First-principles data

We ran PBEsol on lanthanum scandium aluminum nitride (LaSc6AlN8) (C2/m) and found that its cell volume per atom is 11.8 A^3/atom.
When InGeP (P3m1) is calculated with HSE06, the cell volume per atom is 24.8 A^3/atom.
We ran r2SCAN+D3(BJ) on PtTa2Te6 (C2/m) (at 0.5 GPa) and found that its cell volume per atom is 26.7 A^3/atom.
When strontium neodymium ruthenium oxide (Sr2NdRuO6) (Fm-3m) is calculated with r²SCAN (remark: doubtful), the cell volume per atom is 14.5 A^3/atom.
We ran PBEsol on Rb2Ge3Te5 (C2/m) and found that its cell volume per atom is 35.0 A^3/atom.
When calcium nickel oxide (Ca2Ni2O5) (P4/mmm) (+3.6% biaxial strain in the (110) plane) is calculated with HSE06, the cell volume per atom is 11.5 A^3/atom.
We ran PBEsol on copper aluminum selenide (CuAlSe2) (Pmn21) and found that its cell volume per atom is 21.5 A^3/atom. In experiments on CuAlSe2 (I-42d), the volume is 21.54 Å³/atom (diffraction).
We ran WC on Al3Te2Se2 (C2/m) (+1.5% biaxial strain in the (100) plane) and found that its cell volume per atom is 24.0 A^3/atom.
We ran WC on In2TiF6 (P-3m1) (+2.4% uniaxial strain along [1-100]) and found that its cell volume per atom is 15.6 A^3/atom.
We ran r²SCAN on ordered Ga0.4Al0.6P (Cm) and found that its cell volume per atom is 20.4 A^3/atom.
When MgC2 (P42/mnm) (+1.5% biaxial strain in the (100) plane) is calculated with PBEsol, the cell volume per atom is 12.7 A^3/atom.
We ran HSE06 on GdPd2Ga3 (P6/mmm) and found that its cell volume per atom is 17.6 A^3/atom.